evGW0@r²SCAN run on AuGaCl4 (I-4) finished: computed direct band gap = 4.685 eV
GW (G₀W₀@PBE) run on tetragonal MgHfO3 (P4mm) finished: computed direct band gap = 3.713 eV
GW (G₀W₀@r²SCAN) run on orthorhombic GaAlPAs (Pmm2) finished: computed direct band gap = 2.280 eV, median ħω of optical transitions = 5.279 eV
LDA run on Ge2Bi2Se5, sheet, +1% biaxial strain in its plane finished: computed direct band gap = 0.692 eV
LDA run on Cd3Zn3S2Te4 (Pm) (remark: doubtful: the gap is so narrow that the bands may be crossed or inverted) finished: computed direct band gap = 0.038 eV
HSEsol run on CO2-I, external pressure of 1 GPa finished: computed direct band gap = 8.595 eV
PBEsol run on orthorhombic ordered In0.4Ga0.6P (Imm2), -1.6% equibiaxial strain in (100) finished: computed direct band gap = 1.167 eV [experiment: In0.4Ga0.6P (alloy, F-43m): optical gap 1.85 eV (approximate, 3.5-4 nm film made by ion implantation on GaP(111), optical absorption)]
TPSS run on SnGeSTe (Pm), +3% uniaxial strain along [010] finished: computed direct band gap = 0.672 eV
GW (G₀W₀@r²SCAN) run on C4H16Cl6N2Pt (Immm) finished: computed direct band gap = 5.075 eV
HSE06+D3(BJ) run on orthorhombic AgS2TaO7 (Cmcm) finished: computed direct band gap = 3.598 eV
PBEsol run on Ca2Nb2O7 (C2/m), +2% biaxial strain in the (001) plane, other dimensions held finished: computed direct band gap = 4.152 eV
r2SCAN run on trigonal BaAgAlF6 (P312), external pressure of 1.5 GPa finished: computed direct band gap = 3.518 eV
r²SCANh run on triclinic rubrene (C42H28) finished: computed direct band gap = 1.923 eV [experiment: band gap 2.9 eV (lower end of the quoted range of measured gaps)]
r2SCAN run on NaCaLuF6 (P3) finished: computed direct band gap = 8.199 eV
GW (G₀W₀@HSE06) run on rhombohedral Ga3AlN3P (R3m), -1.5% equibiaxial strain in (0001) finished: computed direct band gap = 1.224 eV
HSE06 run on monoclinic In7P6Sb (Cm) finished: computed direct band gap = 0.815 eV